B2 KBr
functional: r2SCAN+rVV10
volume: 30.4 Å³/atom
measured: KBr (Fm-3m): volume 35.69 Å³/atom (diffraction)

NiZr4S8 in C2/m
functional: PBEsol+DMFT at 600 K with a fixed double counting, paramagnetic
paramagnet's gap by DMFT: 0.0 eV
largest instantaneous local moment along one axis by DMFT: 1.00 μB
paramagnet's largest lasting local moment along one axis by DMFT: 0.1 μB

CuAs2Cl in C2/m
functional: DFT (r2SCAN)
energy of formation: -0.33 eV/atom

CrZrB8 in No. 47
functional: DFT (r2SCAN)
density: 4.05 g/cm³
energy above competing phases: 421 meV/atom
cohesive energy: 5.90 eV/atom
states at Fermi level: 0.27 per eV per atom

LiP in No. 14
functional: DFT (r2SCAN)
volume: 15.7 Å³/atom
measured: volume 15.58 Å³/atom (diffraction)

NaFr2SbCl6 in No. 166
functional: HSEsol
energy of formation: -1.63 eV/atom

FeCeGe3 in No. 107
functional: DFT-PBE
largest atomic moment: 0.41 μB
magnetisation: 0.00 T
size of the spin polarisation at Fermi level: 0.0 %
lead of parallel spins over the best other order: -3 meV per magnetic atom

FeMnCoO4 in No. 74
functional: r2SCAN+U
calculated band gap: 0.30 eV

PdLa2As2 in No. 194
functional: DFT (r2SCAN)
net moment: 0.00 μB/atom

Zn2MnCr3O8 in P2/c
functional: r2SCANh
calculated least direct gap: 2.60 eV
density: 5.41 g/cm³

MnCuF4 in No. 2
functional: r2SCAN+U
calculated band gap: 1.15 eV

Cd2Au4Sm in No. 139
functional: DFT (r2SCAN)
density: 13.68 g/cm³
energy above competing phases: -32 meV/atom
states at Fermi level: 0.44 per eV per atom

Li2GeTeO6 in R3
functional: DFT (r2SCAN)
density: 4.96 g/cm³
energy above competing phases: -19 meV/atom
cohesive energy: 4.38 eV/atom

Cu2SrO3 in No. 65
functional: hybrid DFT (HSE06)
energy of formation: -1.43 eV/atom

PdO2 in No. 136
functional: DFT (r2SCAN)
remark: the magnetic order is undecided
largest atomic moment: 0.05 μB
magnetisation: 0.05 T
size of the spin polarisation at Fermi level: 29 %
lead of parallel spins over the best other order: 0.0 meV per magnetic atom

LiMo3Se3 in Pmna
functional: DFT (r2SCAN)
net moment: 0.00 μB/atom